DFT results

α-AgGaO$_{2}$, -3% (0001) biaxial strain; DFT-r2SCAN; average volume per atom: 11.4 Å³/atom [measured: unstrained AgGaO2 (Pna21): volume = 13.59 Å³/atom (293 K, diffraction)]
MgHg$_{3}$Te$_{4}$ in P$\bar{4}$3m, #215; DFT (LDA); average volume per atom: 33.3 Å³/atom
Sn2Si2CGe3 in Cm; SCAN+rVV10; average volume per atom: 21.2 Å³/atom
La$_{2}$ScGa$_{2}$ in Immm, #71; DFT-r2SCAN; average volume per atom: 27.2 Å³/atom
Mg$_{2}$SiGeSe$_{6}$ in R3, #146; SevenNet-0 (machine-learned potential); average volume per atom: 22.4 Å³/atom
YScB4 in Pmmm, 1 + 1 superlattice; r2SCAN+D3(BJ)-ATM; average volume per atom: 11.0 Å³/atom
BaV$_{2}$O$_{6}$ in C222, #21; DFT-r2SCAN; average volume per atom: 15.8 Å³/atom
Ga$_{2}$SeTe$_{2}$ in Cc, #9, -1% (010) biaxial strain; DFT-r2SCAN; average volume per atom: 29.9 Å³/atom
Mg2CdO3 in P-3m1, at 2 GPa; DFT (LDA); average volume per atom: 10.1 Å³/atom
HgBe3S2Te2 in P3m1; r2SCAN+SOC; average volume per atom: 23.0 Å³/atom
SrCu$_{2}$O$_{2}$ in I4$_{1}$/amd, #141, uniaxial [001] strain of +1%; PET-OMat-S (machine-learned potential); average volume per atom: 15.0 Å³/atom
MgAl$_{2}$SnAs$_{4}$ in I$\bar{4}$2m, #121; optB86b-vdW; average volume per atom: 25.5 Å³/atom
BaCaSn$_{2}$Te$_{4}$ in P2/m, #10; DFT-PBEsol; average volume per atom: 34.2 Å³/atom
Cd$_{3}$ZnSe$_{4}$ in R3m, #160, P = 1 GPa; PET-OMat-S+D3(BJ) (machine-learned potential); average volume per atom: 26.6 Å³/atom
BAl$_{2}$N$_{3}$ in Cmc2$_{1}$, #36; DFT-r2SCAN; average volume per atom: 8.7 Å³/atom
NbB2 in Pmmn; DFT-HSE06; average volume per atom: 10.5 Å³/atom
Ba$_{3}$In$_{4}$O$_{9}$ in R32, #155; DFT-PBEsol; average volume per atom: 15.3 Å³/atom
Nb4Co3Ir5 in P2/m; HSE12s (remark: doubtful); average volume per atom: 15.1 Å³/atom
SnSiO$_{4}$ in Cmmm, #65, uniaxial [001] strain of +2%; DFT-PBEsol; average volume per atom: 10.0 Å³/atom
NiCuSb$_{2}$ in P$\bar{3}$m1, #164, +1% (11$\bar{2}$0) biaxial strain; DFT-HSE06; average volume per atom: 18.5 Å³/atom [measured: unstrained NiCuSb2 (P-3m1): volume = 18.26 Å³/atom (diffraction)]
Rb$_{3}$K$_{3}$OS$_{2}$ in Fmm2, #42; BEEF-vdW; average volume per atom: 31.6 Å³/atom
4H-ZnS, uniaxial [11$\bar{2}$0] strain of -1.2%; DFT-PBEsol; average volume per atom: 19.1 Å³/atom [measured: unstrained ZnS (4-layer polytype, P63mc): volume = 19.81 Å³/atom (diffraction)]
GaSb; DFT-r2SCAN; average volume per atom: 28.8 Å³/atom
TaWAl$_{2}$ in Pm, #6; PET-OMat-S (machine-learned potential); average volume per atom: 16.1 Å³/atom
CaCdSi$_{2}$N$_{4}$ in I$\bar{4}$, #82; r2SCAN+D4; average volume per atom: 11.8 Å³/atom
MgAl$_{2}$Se$_{4}$ in R$\bar{3}$m, #166; r2SCAN+D3(BJ); average volume per atom: 23.7 Å³/atom
Sr$_{3}$TiAl$_{2}$O$_{9}$ in P$\bar{3}$m1, #164, -1% (0001) biaxial strain; DFT-HSE06; average volume per atom: 11.1 Å³/atom
chalcopyrite BeGeN$_{2}$; DFT (LDA); average volume per atom: 9.0 Å³/atom
TaVIr$_{2}$O$_{8}$ in Immm, #71; DFT-PBEsol; average volume per atom: 10.7 Å³/atom
ScOF in F-43m; PET-OMat-S (machine-learned potential); average volume per atom: 11.0 Å³/atom [measured: ScOF (P21/c): volume = 11.46 Å³/atom (diffraction)]
ZrAs$_{2}$O$_{6}$F$_{2}$ in P$\bar{3}$m1, #164, P = 8 GPa; DFT (LDA); average volume per atom: 11.4 Å³/atom
Sc$_{2}$Si$_{4}$O$_{11}$ in P$\bar{1}$, #2; HSE06+D3(BJ); average volume per atom: 14.2 Å³/atom